DFT results

[PBE] monoclinic Co2GeSi (P2_1), uniaxial [010] strain of -1%: energy relative to the unstrained cell = 0.853 meV/atom, uniaxial stress, positive in tension = -2.319 GPa
[optB88-vdW] monoclinic TaCu (C2/m): volume = 15 Å³/atom
[optB88-vdW] cubic TeSe (F-43m): density of states within about 0.2 eV of the Fermi level = 0.958 states/eV per atom, mean Fermi velocity = 4.706 10⁵ m/s
[PBEsol] calcite-type FeBO3 (R-3c) (remark: not the ground state): volume = 9 Å³/atom; vs measured: volume 8.95 Å³/atom (diffraction)
[rigid-ion Morse (force field)] rhombohedral MnO (manganous oxide) (R-3m) (remark: doubtful): volume = 11 Å³/atom; vs measured: MnO (Fm-3m): volume 10.97 Å³/atom (diffraction)
[PBE] tetragonal GdYV2O8 (I-4m2): largest spin moment on one atom = 6.824 μB
[PBE+D3(BJ)] orthorhombic Mg6CuSn (Amm2), under biaxial strain of +3% in the (001) plane, other dimensions fixed: density of states within about 0.2 eV of the Fermi level = 0.375 states/eV per atom
[LDA] tetragonal La3RuAl2O9 (P4/mmm): density of states within about 0.4 eV of the Fermi level = 0.186 states/eV per atom
[PBE] InAs (indium monoarsenide), uniaxial [111] strain of -0.75%: energy relative to the unstrained cell = 0.374 meV/atom, uniaxial stress, positive in tension = -0.558 GPa
[revPBE] calcite-type scandium orthoborate: mean electron effective mass = 1.64 m_e
[PBEsol] Pb2STe (Pm): mean electron effective mass = 0.54 m_e
[SevenNet-l3i5 (machine-learned potential)] monoclinic GeCO4 (Cc): lowest optical phonon at the zone centre (negative if imaginary) = 78.64 cm⁻¹
[MACE-MPA-0 (machine-learned potential)] SnZn4O5 (Imm2) (remark: without LO-TO splitting): highest zone-center phonon frequency = 474 cm-1
[rev-vdW-DF2] AuAlS2 (P4/mmm), +1% biaxial strain in the (010) plane, other dimensions held: mean distance to the nearest neighbour = 2.584 Å, shortest distance from Au to its first shell of neighbours = 2.584 Å, longest distance from Au to its first shell of neighbours = 2.628 Å
[optB88-vdW] Li2PbNAs (P4/mmm), -0.5% biaxial strain in the (001) plane: lowest optical phonon at the zone centre (negative if imaginary) = -58.17 cm⁻¹
[r2SCAN+D3(BJ)] orthorhombic NbMo3S8 (Imm2), +2.4% (010) biaxial strain: calculated band gap = 0.0 eV
[SevenNet-l3i5 (machine-learned potential)] tetragonal CuCoNi (I4mm): bulk modulus = 194 GPa
[PBE0] cubic MgZnSc4Se8 (F-43m), -3% (001) biaxial strain: calculated smallest direct gap = 2.050 eV
[PBEsol] orthorhombic CsCdF2I (Pmmm), -1% (001) biaxial strain: hole mass (harmonic mean over directions) = 0.680 m_e
[PBE] B2 MgLi: density = 1.285 g/cm³, mean distance to the nearest neighbour = 2.971 Å, lattice constant a = 3.431 Å, mean distance from the Li site to its 8 nearest neighbours = 2.971 Å
[LDA] cubic GaTe (gallium monotelluride) (F-43m): volume = 33 Å³/atom; vs measured: GaTe (C2/m): volume 29.94 Å³/atom (diffraction)
[SevenNet-l3i5 (machine-learned potential)] cubic SnSe2O6 (Pa-3): formation energy = -1.0 eV/atom
[rVV10] hexagonal MgS (magnesium monosulfide) (P6_3mc): calculated band gap = 3.3 eV
[PBE+D3] cubic Cs2PbF6 (Fm-3m), in the Cs2GeF6 lattice: shear modulus (Hill average) = 8.15 GPa, Young's modulus (Hill average) = 22.14 GPa, elastic constant C11 = 34.81 GPa, elastic constant C12 = 21.41 GPa, elastic constant C44 = 9.30 GPa
[PBEsol] orthorhombic In3AsSb2 (Imm2): bulk modulus = 46 GPa
[LDA] monoclinic MgZn2O3 (Cm), -0.75% (001) biaxial strain: lattice constant a = 11.54 Å, lattice constant b = 3.194 Å, lattice constant c = 7.614 Å, density = 4.958 g/cm³, mean distance to the nearest neighbour = 1.941 Å, shortest distance from Mg to its first shell of neighbours = 1.935 Å
[LDA] layered Li2MnO3, at p = 3 GPa: net magnetic moment = 0.0 μB/atom
[PBE] NiSi2 (Fm-3m), -2.4% uniaxial strain along [001]: density = 4.750 g/cm³, mean distance to the nearest neighbour = 2.354 Å, shortest distance from Ni to its first shell of neighbours = 2.354 Å, longest distance from Ni to its first shell of neighbours = 2.354 Å, mean transverse strain = 1.012 %; vs measured: unstrained NiSi2 (cubic, Fm-3m): density 4.89 g/cm³
[PBE] HfCrSi (Pnma): volume = 15 Å³/atom
[LDA] BC8 elemental silicon, +1.5% (001) biaxial strain: energy relative to the unstrained cell = 4.484 meV/atom, mean in-plane stress, positive in tension = 2.847 GPa
[SevenNet-0 (machine-learned potential)] tetragonal RuSi2 (I4/mmm) (remark: doubtful: it relaxed to a cell whose proportions differ from the given one's by over 8%): formation energy = -0.4 eV/atom; vs measured: RuSi2 (phase not stated): formation enthalpy -16 kcal/mol (298 K)
[WC+SOC] hexagonal TaP (tantalum monophosphide) (P-6m2), in the MoP lattice: density of states within about 0.2 eV of the Fermi level = 0.164 states/eV per atom, mean Fermi velocity = 3.875 10⁵ m/s